Q: What does VASP (HSE06 single points, Freysoldt) give for fourfold vacancy beside Al in Y2O3 at Δμ(O) = −2 eV?
A: The first-electron trap depth is 2.00 eV and the defect relaxation energy for the first captured electron is 0.951 eV.

Task: estimate the DFT code (PBEsol) result for Si: silicon with 5 H added, structure 2e5363.
Answer: relative energy (starting structure = 0) -0.18 eV

Task: estimate the DFT-r2SCAN result for Pd2Sr3As2(201) surface in C2/m, #12.
Answer: surface energy per unit area 0.69 J/m^2

Q: What does DFT-r2SCAN give for Be2Ir2Ce in I4/mmm, #139?
A: The magnetic moment is 0.16 μB per atom.

Task: estimate the r²SCAN+rVV10 result for ZnRh2NaAs(001) surface in I4/mmm, #139.
Answer: workfunction 2.31 eV

Task: estimate the DFT-r2SCAN result for Pt8NbTi in P-4m2, #115.
Answer: density 18.40 g/cm³, energy above the convex hull of competing phases 5 meV/atom, atomisation energy per atom 6.34 eV/atom and DOS(E_F) 0.68 per eV per atom

Task: estimate the DFT-r2SCAN result for PdHfMg in P4/nmm, #129.
Answer: magnetic moment 0.00 μB per atom

Measurements on CuBi2KS4 (Cmc21) find a volume of 24.71 Å³/atom (diffraction).
Q: What does DFT-PBEsol give for CuBi2KS4 in Cmc21, #36?
A: The mean atomic volume is 23.9 Å3/atom.